Task: estimate the HSE result for a (110)-oriented Rb2CoO3 surface (Cmce, orthorhombic) (slab thickness = 7.8 Å) (remark: not the ground state; doubtful: it includes the strain energy of another functional's geometry).
Answer: surface energy per unit area 0.49 J/m2

Task: estimate the SevenNet-l3i5 (machine-learned potential) result for CrBO4 (I-4, tetragonal) (remark: without LO-TO splitting).
Answer: highest Γ-point phonon frequency 958 cm^-1

Q: What does r²SCAN give for a neutral O interstitial (O(i)) in Ag5Pb2O6 (P-31m, trigonal) (relative to the pure elements, supercell of 39 atoms)?
A: The energy of formation is 0.91 eV.

Task: estimate the HSEsol result for a (110)-oriented Sc8C2O surface (C2/m, monoclinic) (slab thickness = 5.6 Å) (remark: doubtful: it includes the strain energy of another functional's geometry).
Answer: surface energy per unit area 1.49 J/m2

Q: What does r²SCAN give for a sheet of TiF?
A: The length of lattice vector a is 2.952 angstrom and the z_max − z_min of the atomic positions is 4.587 angstrom.

Task: estimate the LDA (VWN) result for IrNiO4 (I41md).
Answer: average DOS within approximately ±0.4 eV of the Fermi level 0.682 states/eV per atom and largest on-site spin moment 0.000 Bohr magnetons

Task: estimate the HSE result for CsLiTeCl6 (P312, trigonal).
Answer: calculated bandgap energy 3.92 eV

Q: What does rev-vdW-DF2 give for Ga4Se3S (Cm, monoclinic)?
A: The hole effective mass mh* harmonically averaged over directions is 0.247 mₑ.

Q: What does WC give for a (001)-oriented ScCu2Si surface (Cmcm, orthorhombic) (slab thickness = 9.5 Å)?
A: The work function φ is 3.65 eV.

Q: What does HISS give for neutral antisite Ga on the Mg sublattice (Ga(Mg)) in MgGa5 (R32, rhombohedral) (24 atoms per supercell)?
A: The average DOS within approximately ±0.4 eV of the Fermi level is 0.309 states/eV per atom.

Task: estimate the HSE result for a Ca atom occupying a Cr lattice site (Ca(Cr)) in L12 CrPt3 (on 1 of 8 sublattice sites) (remark: doubtful).
Answer: total spin moment per cell 22.92 Bohr magnetons

Task: estimate the r²SCAN+rVV10 result for MoO3-II (P21/m).
Answer: length of lattice vector a 3.903 angstrom, b-axis length 3.687 angstrom, cell parameter along the c axis 7.036 angstrom, calculated density 4.858 g/cc, mean nearest-neighbour distance 1.760 angstrom and Mo–neighbour distance averaged over the 4 closest atoms 1.826 angstrom
In the lab, it shows a = 3.954, b = 3.687, c = 7.095 Å (on the paper's own axes). In the lab, MoO3 (molybdite, Pnma) shows a density of 4.71 g/cm³ (299 K, X-ray density).